First-principles data

Compound	Space group	Case	Theory	Remark	Result	experimental value
hafnium disulfide	No. 166	sheet, 1 layer	mTASK	-	E_vac − E_CBM 4.51 eV	-
Mg3ZnSn2O8	Imm2	-	CAM-B3LYP	-	calculated largest energy gap near the Fermi level 7.492 eV; calculated electronic gap between occupied and empty levels 7.492 eV	-
YRu2Zn2C	No. 123	-	HSE12s	-	bulk modulus B_0 170 GPa	-
LaAuO	P4/nmm	(101) surface, 10.6 Å film	HSE06	-	ionization potential (IP) 4.15 eV	-
La3Fe2Sb3O14	R-3m	-	PBEsol	-	atomic volume 13.1 Å3/atom	-
HfTiVSe6	-	neutral Se vacancy (next to 2 Ti and 1 V) in a sheet, 27-atom cell	r²SCAN	-	workfunction 5.61 eV	-
Ni4Al	No. 12	Pb on the Al site, 1 in 6	BLYP	doubtful: it includes the strain energy of another functional's geometry	substitution energy E_sub 3.42 eV	-
HfZrSn	No. 189	-	PBEsol	-	ΔE_f -0.48 eV/atom	-
Pb3CdSnTe5	Cm	(010) surface, 9.0 Å film	HISS	-	ionization potential (IP) 5.27 eV	-
SnGe2SeTe2	Cm	(010) surface, 6.3 Å film	HSE03	doubtful: the k-mesh, or the interpolation on it, may be too coarse	calculated direct band gap 0.765 eV	-
AuGaS2	Cc	(010) surface, 12.6 Å film	HISS	-	ionization potential (IP) 6.74 eV	-
yttrium tetraboride	No. 127	(101) facet, 6.9 Å film	LDA	-	density of states within about 0.2 eV of the Fermi energy 0.191 states/eV per atom	-
Cs2BrClF2	No. 107	neutral Cs vacancy (site 2 of 2), 30-atom cell	r²SCAN	-	average outward breathing displacement of the defect's nearest neighbours 0.299 Å; maximum host-atom displacement Δr_max 0.355 Å	-
Al6N5P	No. 157	-	PBE0	-	calculated largest energy gap near the Fermi level 5.130 eV; calculated electronic gap between occupied and empty levels 5.130 eV	-
LaSc2Ga2	No. 139	(100) facet, 6.6 Å film	HSE06	-	density of states within about 0.2 eV of the Fermi energy 0.946 states/eV per atom	-
CaNi2	No. 194	(10-10) facet, 4.3 Å film	SevenNet-0 (machine-learned potential)	-	surface formation energy 0.86 J/m^2	-
Ru3PtAl4	No. 166	(11-20) facet, 8.4 Å film	HSE06	-	workfunction 4.73 eV	-
Na3Ca3AlP4	No. 186	neutral P self-interstitial, 44-atom cell	r²SCAN+rVV10	-	net μ_spin per cell 1 Bohr magnetons; highest spin magnetic moment among all atomic sites 0.256 Bohr magnetons	-
RhPtGe2	No. 31	-	PBEsol+DMFT	-	largest long-lived d-shell local moment in the paramagnetic state 0.000 Bohr magnetons; largest instantaneous d-electron local moment 1.171 Bohr magnetons; effective mass enhancement 1.038	-
La2MnIr3P4	No. 115	neutral P vacancy (site 1 of 3), 30-atom cell	r²SCAN	-	average outward breathing displacement of the defect's nearest neighbours -0.051 Å; maximum host-atom displacement Δr_max 0.162 Å	-
SnWMoS6	-	neutral S vacancy (next to 1 Mo and 2 Sn) in a sheet, 27-atom cell	PBEsol	doubtful: the moment doesn't fit the electron count, so bands are partly filled on this k-mesh	net μ_spin per cell 0.500 Bohr magnetons; highest spin magnetic moment among all atomic sites 0.232 Bohr magnetons	-
ordered Hf0.5Zr0.5N	No. 59	(010) facet, 6.8 Å film	r²SCAN	-	calculated VBM–CBM gap 0.00 eV	-
ordered Zr0.4Ti0.6C	No. 166	neutral Ti-on-Zr antisite defect, 40-atom cell, from the pure elements	PBEsol	-	E_f 0.06 eV	-
Y4N2Te3	No. 12	-	PBEsol	-	electron band mass 0.46 m_0	-
La2Ni3PtSi2Ge2	No. 24	-	HSE06	-	atomic volume 16.9 Å3/atom	-
silver antimony sulfide	No. 13	(001) facet, 16.2 Å film	HSE06	-	calculated direct band gap 1.517 eV	bulk AgSbS2 (miargyrite, monoclinic, Cc): band gap = 1.72 eV (powder, diffuse reflectance spectroscopy)
CoPS	P21/c	(110) surface, 11.3 Å film	HISS	doubtful: it includes the strain energy of another functional's geometry	surface formation energy 2.13 J/m^2	-
TaPtCuZn	No. 216	(110) facet, 17.4 Å film	HSE06	-	density of states within about 0.2 eV of the Fermi energy 0.383 states/eV per atom	-
cobalt	No. 191	-	PBEsol+SOC	-	magnetic moment per atom 1.61 Bohr magnetons per atom	Co (P63/mmc): saturation moment per atom = 1.716 μB (extrapolated to 0 K)
CsInBr3	R-3	Al substituting for In (site 1 of 2), 1 in 6	mTASK	-	calculated largest energy gap near the Fermi level 1.787 eV; calculated electronic gap between occupied and empty levels 1.787 eV	-
Cd2HgS2Te	No. 44	(100) facet, 12.9 Å film	HISS	-	ionization potential (IP) 6.31 eV	-
Al4PAsSb2	Amm2	neutral Al-on-Sb antisite, 48-atom cell	PBEsol	-	average outward breathing displacement of the defect's nearest neighbours -0.064 Å; maximum host-atom displacement Δr_max 0.317 Å	-